Calculations on an As_Te center (site 5 of 6) in Cd2ZnTe3 in Pm, no. 6 (1 in 12) with HSE yield a calculated largest spacing between adjacent energy levels near the Fermi level of 1.535 eV and a calculated gap between the highest occupied and lowest unoccupied levels of 0.000 eV.
Calculations on FrRbMnF6 in F-43m with TPSSh yield a calculated largest spacing between adjacent energy levels near the Fermi level of 4.474 eV, a calculated gap between the highest occupied and lowest unoccupied levels of 4.474 eV and a maximum local spin moment of 2.774 μ_B.
Calculations on an O_N center in CsH2N in P1, no. 1 (1 in 8) with r²SCAN yield a calculated largest spacing between adjacent energy levels near the Fermi level of 1.734 eV and a calculated gap between the highest occupied and lowest unoccupied levels of 0.000 eV.
With r²SCAN, we obtain for a Mg_Al[0] center (site 3 of 6) in MgAl10O16 in R3m, no. 160 (27-atom cell) a calculated largest spacing between adjacent energy levels near the Fermi level of 6.039 eV and a calculated gap between the highest occupied and lowest unoccupied levels of 0.000 eV.
Calculations on Pb substituting for Sn in Na2CdSnTe4 in I-4 (1 in 4) with RS-DDH yield a calculated largest spacing between adjacent energy levels near the Fermi level of 1.564 eV and a calculated gap between the highest occupied and lowest unoccupied levels of 1.564 eV.
Calculations on a neutral Te vacancy (next to 2 Cd and 2 Zn) in Cd3ZnSe2Te2 in Pmm2 (32-atom cell) with HSE yield a calculated largest spacing between adjacent energy levels near the Fermi level of 1.545 eV and a calculated gap between the highest occupied and lowest unoccupied levels of 1.545 eV.
With r²SCAN0, we obtain for a Sc_La center in orthorhombic lanthanum gallium oxide (1 in 8) a calculated largest spacing between adjacent energy levels near the Fermi level of 6.797 eV and a calculated gap between the highest occupied and lowest unoccupied levels of 6.797 eV. Experimentally, undoped LaGaO3 (orthorhombic perovskite, Pnma) has a band gap of 4.4 eV.
With HSE, we obtain for vanadium replacing Ti in tetragonal lead titanium oxide in P4mm, no. 99 (25% V) a calculated largest spacing between adjacent energy levels near the Fermi level of 3.318 eV, a calculated gap between the highest occupied and lowest unoccupied levels of 3.318 eV and a net spin magnetic moment per cell of 1 μ_B.
Calculations on W substituting for Ge in thortveitite-type Sc2Ge2O7 in C2/m (1 in 6) with r²SCAN+D3(BJ) yield a calculated largest spacing between adjacent energy levels near the Fermi level of 3.706 eV and a calculated gap between the highest occupied and lowest unoccupied levels of 1.010 eV.
With HISS, we obtain for RbCdCrCl6 in P312 a calculated largest spacing between adjacent energy levels near the Fermi level of 4.854 eV, a calculated gap between the highest occupied and lowest unoccupied levels of 4.854 eV and a maximum local spin moment of 2.894 μ_B.
With r²SCAN, we obtain for a V_La[0] center (site 2 of 2) in NaLa2TaO6 in R3, no. 146 (30-atom cell) a calculated largest spacing between adjacent energy levels near the Fermi level of 4.110 eV and a calculated gap between the highest occupied and lowest unoccupied levels of 0.000 eV.
Calculations on a P_Se center (next to 2 Hg and 2 Zn) in HgZn2SSe2 in Imm2, no. 44 (1 in 10) with GGA-PBEsol yield a calculated largest spacing between adjacent energy levels near the Fermi level of 0.413 eV and a calculated gap between the highest occupied and lowest unoccupied levels of 0.000 eV.
With HSE, we obtain for a Zn_Ga center in YGaAl2N4 in Pm, no. 6 (1 in 4) a calculated largest spacing between adjacent energy levels near the Fermi level of 2.453 eV, a calculated gap between the highest occupied and lowest unoccupied levels of 0.514 eV, a net spin magnetic moment per cell of 1 μ_B and a maximum local spin moment of 0.238 μ_B.
Calculations on NiN2S2 in C2/m with HSE06+D3(BJ) yield a calculated largest spacing between adjacent energy levels near the Fermi level of 0.979 eV and a calculated gap between the highest occupied and lowest unoccupied levels of 0.979 eV.
Calculations on a Te_Sb center in Al6PAs4Sb in Pm, no. 6 (1 in 4) with GGA-PBEsol yield a calculated largest spacing between adjacent energy levels near the Fermi level of 0.966 eV and a calculated gap between the highest occupied and lowest unoccupied levels of 0.000 eV.
With HSE, we obtain for a V_Nb[0] center (4-fold site) in MgTiNb2O8 in C2, no. 5 (24-atom cell) a calculated largest spacing between adjacent energy levels near the Fermi level of 1.700 eV, a calculated gap between the highest occupied and lowest unoccupied levels of 0.314 eV, a net spin magnetic moment per cell of 5 μ_B and a maximum local spin moment of 1.221 μ_B.
With revPBE0, we obtain for calcium selenate in Cmce, no. 64 a calculated largest spacing between adjacent energy levels near the Fermi level of 6.850 eV and a calculated gap between the highest occupied and lowest unoccupied levels of 6.850 eV.
Calculations on a Te_Mo center in wolframite-type magnesium molybdate (25% Te) with PBE0+SOC yield a calculated largest spacing between adjacent energy levels near the Fermi level of 4.909 eV and a calculated gap between the highest occupied and lowest unoccupied levels of 4.909 eV. When undoped MgMoO4 (C2/m) is measured, the band gap is 4.97 eV (single crystal, optical absorption edge).
With SG4, we obtain for cadmium germanium diphosphide chalcopyrite a calculated largest spacing between adjacent energy levels near the Fermi level of 0.927 eV and a calculated gap between the highest occupied and lowest unoccupied levels of 0.927 eV. Experimentally, CdGeP2 (I-42d) has a band gap of 1.8 eV.
With HSE, we obtain for a Te_Ta center in orthorhombic lanthanum orthotantalate (1 in 4) a calculated largest spacing between adjacent energy levels near the Fermi level of 2.018 eV, a calculated gap between the highest occupied and lowest unoccupied levels of 1.092 eV, a net spin magnetic moment per cell of 1 μ_B and a maximum local spin moment of 0.181 μ_B.
Calculations on sodium aluminum iodide in I-4, no. 82 with DFT-LDA yield a calculated largest spacing between adjacent energy levels near the Fermi level of 3.546 eV and a calculated gap between the highest occupied and lowest unoccupied levels of 3.546 eV.
With evGW0@r²SCAN, we obtain for a S_Te[0] center (site 1 of 3) in Cd6STe5 in C222, no. 21 (24-atom cell) a calculated largest spacing between adjacent energy levels near the Fermi level of 1.160 eV and a calculated gap between the highest occupied and lowest unoccupied levels of 1.160 eV.
Calculations on potassium dichloroiodate(I) in C2/c, no. 15 with HSE yield a calculated largest spacing between adjacent energy levels near the Fermi level of 3.412 eV and a calculated gap between the highest occupied and lowest unoccupied levels of 3.412 eV.
Calculations on BiInTe3 in P-1 with HSE06+D3(BJ) yield a calculated largest spacing between adjacent energy levels near the Fermi level of 0.779 eV and a calculated gap between the highest occupied and lowest unoccupied levels of 0.779 eV.